[DFT-r2SCAN] CdSnSTe (space group Cm), at 1.5 GPa: mean atomic volume = 25.7 Å^3/atom
[DFT-PBEsol] InNb₃N (space group #63): formation energy from the elements = -0.58 eV per atom
[DFT-r2SCAN] GaInNb₄C₂ (space group #187), (0001)-plane biaxial strain: -1.6%: ε_zz (z normal to the (0001) plane) = 1.411 %
[DFT-PBEsol] In₃Ru (space group #136), (110)-plane biaxial strain: +0.75%: E_strained − E_unstrained = 1.159 meV/atom, mean biaxial stress (tension positive) = 1.307 GPa
[DFT-PBEsol] MgSiO₃ post-perovskite, at a pressure of 3 GPa: calculated band-gap energy = 5.03 eV [experiment: MgSiO3 (enstatite, Pbca) at ambient pressure: band gap = 8.8 eV (300 K, normal-incidence specular reflectance)]
[DFT-r2SCAN] fluorite-type LaH₂ (space group #225): mean atomic volume = 15.2 Å^3/atom [experiment: volume = 15.17 Å³/atom (diffraction)]
[DFT-PBEsol] RuLaNa₂O₆ (space group #225): formation energy from the elements = -1.69 eV per atom
[SOGGA] Cu₄Pt₅Mo (space group #123), (001)-plane biaxial strain: -2%: average DOS within approximately ±0.2 eV of the Fermi level = 0.793 states/eV per atom
[revPBE0] SnGe₈Si₃ (space group #156): calculated minimum vertical band gap = 0.918 eV
[DFT-HSE06] SrZnSi (space group P-6m2), on the lattice of LaZnSi: average DOS within approximately ±0.2 eV of the Fermi level = 0.217 states/eV per atom, average electron speed at the Fermi level = 4.085 10⁵ m/s
[DFT-PBEsol] GaInNa₂Se₄ (space group #38): formation energy from the elements = -0.74 eV per atom
[r2SCAN-L] Ni₂PdPt₂Fe₃ (space group #47) (remark: doubtful: it includes the strain energy of another functional's geometry): formation energy from the elements = -0.14 eV per atom
[DFT-HSE06] Mn₅Ge₂ (space group #15): net magnetization = 2.74 μB per atom [experiment: Mn5Ge2 (κ, low-temperature phase): saturation moment per atom = 0.14 μB (100 K, N-type ferrimagnet, compensation point 395 K)]
[DFT-r2SCAN] CuMoTi₆ (space group #47): Θ_D (elastic) = 383.8 K
[DFT-r2SCAN] PtCo3Ni (space group R3m) (remark: doubtful: it includes the strain energy of another functional's geometry): formation energy from the elements = 0.03 eV per atom
[PET-OMat-S (machine-learned potential)] NiRu₆Fe₂Sc₃ (space group #166): elastic stiffness coefficient c44 = 39.03 GPa, polycrystalline Poisson's ratio ν (Hill average) = 0.390, aggregate compressional wave velocity V_P = 5.307 km s⁻¹, transverse acoustic velocity v_T in polycrystalline form = 2.257 km s⁻¹, Θ_D (elastic) = 304.6 K
[GW (G₀W₀@HSE06)] Cs2La2TeSe3 (space group P3m1), +1% biaxial strain in the (11-20) plane: calculated minimum vertical band gap = 3.342 eV
[DFT-PBEsol] Ga₄Fe₂Sc (space group #139), at a pressure of 2 GPa: lattice parameter a = 6.268 Å, lattice parameter c = 4.946 Å, density = 7.444 g/cm^3, average nearest-neighbor distance = 2.520 Å, min. Fe–1NN distance = 2.473 Å, longest Fe–neighbour distance in the first coordination sphere = 2.576 Å
[DFT-PBEsol] GaScZn₄O₇ (space group #194): mean atomic volume = 11.6 Å^3/atom
[EAM (force field)] Pd8Al (space group I4/mmm): frequency of the lowest Γ-point optical mode (negative values denote imaginary frequencies) = 104.0 cm^-1
[DFT-r2SCAN] SnZnBeGeP₄ (space group #40): formation energy from the elements = -0.24 eV per atom
[DFT-PBEsol] Co₄WNb₅ (space group #123), at the lattice parameters of Nb₅WMo₄: average nearest-neighbor distance = 2.762 Å, average of the 8 shortest interatomic distances from the Co site = 2.761 Å
[DFT-HSE06] NaLiGeTeO6 (space group R3): calculated minimum vertical band gap = 5.392 eV, median energy of optical transitions = 12.18 eV
[r2SCAN+D3(BJ)] Hf2ZrSnS8 (space group P1): hole conductivity effective mass (directional harmonic mean) = 0.868 m_e
[BEEF-vdW] Cu2CdSiTe4 (space group Aem2): formation energy from the elements = -0.10 eV per atom
[DFT-r2SCAN] ScSiO (space group #166), at the lattice parameters of YSiO: absorption edge at α = 10 μm⁻¹ = 1.395 eV, reflectance R at λ = 589 nm = 37.20 %, index of refraction at 589 nm = 3.773, imaginary refractive index (589 nm) = 1.118, index of refraction at 193 nm = 1.764, imaginary refractive index (193 nm) = 1.833
[SevenNet-0 (machine-learned potential)] AgEuTeF (space group #129) (remark: without LO-TO splitting): highest Γ-point phonon frequency = 241 cm^-1
[TM] Rh₂Ru₂WNb (space group #44), at the lattice parameters of NbWRu₂Co₂: calculated band-gap energy = 0.00 eV
[DFT-PBEsol] Cr2C (space group I4/mcm): mean atomic volume = 8.8 Å^3/atom
[DFT-PBEsol] orthorhombic NbKO₃ (remark: doubtful: a reported test of magnetic order or of stability may not show what is said of it): effective mass of electrons = 0.47 m_e
[r2SCAN+rVV10] Ru2GeSi (space group P21), +1.2% biaxial strain in the (010) plane: E_strained − E_unstrained = 3.343 meV/atom, mean biaxial stress (tension positive) = 3.262 GPa
[vdW-DF2] IrGe₂ (space group #225): elastic stiffness coefficient c44 = 18.67 GPa, polycrystalline Poisson's ratio ν (Hill average) = 0.419, aggregate compressional wave velocity V_P = 3.837 km s⁻¹, transverse acoustic velocity v_T in polycrystalline form = 1.434 km s⁻¹, Θ_D (elastic) = 179.3 K